Computed values

crystal  space group  system  theory  remark  valence band maximum below the vacuum level [eV]  experimental value
Zn₄S₂SeTe  Cm, #8  (010) slab, 8.1 Å film  HSE06@PBE  -  6.38  -
BiSb₃Se₂Te₄  Cm, #8  2D sheet, 1 layer  hybrid DFT (HSE06)  -  5.25  -
Pb₃GeI₈  -  2D sheet  hybrid DFT (HSE06)  -  6.65  -
zirconium nitride fluoride (ZrNF)  F-43m, #216  (110) slab, 7.3 Å film  AM05  -  5.10  -
stolzite (lead(II) tungstate)  -  (001) slab, 14.9 Å film  DFT (r2SCAN)  -  7.40  -
BiNa₂SbO₄  C2, #5  (100) slab, 8.8 Å film  PBE+D3  -  5.53  -
cuprite (dicopper oxide)  -  (111) slab, 5.0 Å film  DFT (PBE)  -  5.24  ionisation energy 5.78 eV ((111) face, 90 K, 6 eV laser photoemission)
BeSiP₂  -  thin (11-20)-oriented layer, about 11 Å thick (on the ordered crystal's own axes), with Sb for the outermost P  PBEsol+D3  -  4.85  -
α-SnO  P4/nmm  sheet, 2 layers  DFT (LDA)  -  4.63  SnO (P4/nmm): ionisation energy 4.65 eV (film, p-type, measured in air, photoelectron spectroscopy in air)
HfO2  P42/nmc  (100) surface, 3.6 Å film  DFT (PBE)  -  6.29  -
Pt₄SSe₇  Pm, #6  2D sheet, 2 layers  r2SCAN+rVV10  doubtful  5.50  -
wurtzite zinc telluride  P6₃mc, #186  (11-20) slab, 6.4 Å film  BLYP  -  5.08  ZnTe (F-43m): ionisation energy 5.79 eV